BLYP gives CaAg2La in Fm-3m a cell volume per atom of 28.3 Å3/atom.
r2SCAN predicts that Y2GaAlC in P4/mmm has a cell volume per atom of 19.3 Å3/atom.
PBEsol predicts that VMo in P4/mmm (superlattice, 3/3 stacking) has a cell volume per atom of 14.1 Å3/atom.
MEAM (force field) predicts that 27R-SiC in R3m (+3% uniaxial strain along [1-100]) has a cell volume per atom of 10.5 Å3/atom. In experiments on unstrained SiC (27-layer polytype, R3m), the volume is 10.34 Å³/atom (diffraction).
SCAN predicts that ScGaAl2N4 in P3m1 (ε_[0001] = -0.5%, uniaxial) has a cell volume per atom of 11.6 Å3/atom.
HSE06 predicts that CsAuCaTe2 in Cmme has a cell volume per atom of 41.4 Å3/atom.
PBEsol predicts that LaYO2H2 in P-4m2 (superlattice, 1/1 stacking) has a cell volume per atom of 13.3 Å3/atom.
r²SCAN+D4 gives Zn2Ga2O5 in R3m (ε_biax = -1.5% in the (10-10) plane) a cell volume per atom of 10.7 Å3/atom.